Simulation summary

Formula  Symmetry  System  Theory  Remark  Volume [Å³ per atom]  observed
TiZrCN  R3m  uniaxial strain ε = -1.6% along [1-100]  PET-OMAD-S (machine-learned potential)  -  10.8  -
tungsten dioxydibromide  P4/mmm  -  GGA-PBEsol  -  25.0  -
C26H16O2  P2_1/c  (010) biaxial strain, ε = +1%  r²SCAN+D3(BJ)-ATM  doubtful: the cell isn't fully relaxed  9.8  unstrained C26H16O2 (P21/c): volume = 10.26 Å³/atom (296 K, diffraction)
SrCaCo4N4  I422  -  r2SCAN meta-GGA  -  14.4  -
SnGe3  P3m1  -  PET-OMAD-S (machine-learned potential)  -  25.6  -
D8m pentatungsten trisilicide  -  (110) biaxial strain, ε = +0.8%  SevenNet-l3i5 (machine-learned potential)  -  14.7  -
CrRu2Rh6  C2/m  (001) biaxial strain, ε = -1.2%  HSEsol  -  12.7  -
Ag2CuIn4  C2/m  under 1 GPa pressure  SG4  -  20.3  -
Al2STe2  Imm2  -  HSE06 hybrid DFT  -  29.7  -
C10H4Cl4N2O2  C2/c  -  rVV10  -  13.2  volume = 13.57 Å³/atom (173 K, diffraction)
D024 TiPt3  P6_3/mmc  -  r2SCAN meta-GGA  -  15.1  TiPt3 (P-3m1): volume = 14.61 Å³/atom (diffraction)
CaPbY4O8  F-43m  -  r2SCAN meta-GGA  -  16.4  -
YbNi2As2  I4/mmm  -  GGA-PBEsol  -  15.5  -
Hf4TiMo  Amm2  under 2 GPa pressure  HSE06 hybrid DFT  -  20.2  -
Y3ScO6  R3  uniaxial strain ε = -1.6% along [0001]  PET-OMAD-S (machine-learned potential)  -  13.4  -
Fe3Co4Pd  Pm  -1.5% biaxial strain in the (001) plane  PET-OMat-S (machine-learned potential)  -  11.9  -
Pb4CdS3Se2  R3m  (11-20) biaxial strain, ε = +0.75%  HSE06 hybrid DFT  -  26.4  -
H8TiN2F6  P-3m1  -  r²SCAN+D3(BJ)  -  8.1  volume = 8.39 Å³/atom (diffraction)
BaCoBi2  Cmcm  ferromagnetic (100) planes stacked antiferromagnetically  GGA-PBEsol  -  27.4  -
beta-PbO2  P42/mnm  +0.5% biaxial strain in the (110) plane  SCAN+rVV10  -  14.1  unstrained PbO2 (P42/mnm): volume = 13.87 Å³/atom (diffraction)
Co5Ga4Al  P4/mmm  uniaxial strain ε = +0.75% along [110]  r²SCAN+rVV10  -  11.4  -
MnNi6Al  P4/mmm  -  SevenNet-l3i5 (machine-learned potential)  -  11.0  -
Re3Pt  Pm-3m  -  DFT-LDA  -  14.4  -
Na4CdAs2  R-3m  -  optB88-vdW  -  28.3  -
C3H5N9  P-1  under 4.5 GPa pressure  r²SCAN+D3(BJ)-ATM  -  8.1  C3H5N9 (P-1) at ambient pressure: volume = 9.92 Å³/atom (150 K, diffraction)
Hf2Ti2Al3  P6/mmm  +1.5% uniaxial strain along [1-100]  SevenNet-l3i5 (machine-learned potential)  -  18.2  -
Ir5CoAl4  P4/mmm  (001) biaxial strain, ε = +1%  SOGGA11  -  13.7  -
tetragonal strontium stannate  -  uniaxial strain ε = -3.6% along [110]  GGA-PBEsol  -  13.0  unstrained SrSnO3 (Pnma): volume = 13.13 Å³/atom (diffraction)
CoNiZnO4  Imma  -  PET-OMat-S (machine-learned potential)  -  10.1  -
CuHg2AlTe4  Pmn2_1  -  GGA-PBEsol  -  30.4  -
Cu2SiSe3  Cc  -  r2SCAN meta-GGA  -  20.7  -
LaIrGa2  Cmcm  -  r2SCAN meta-GGA  -  20.9  -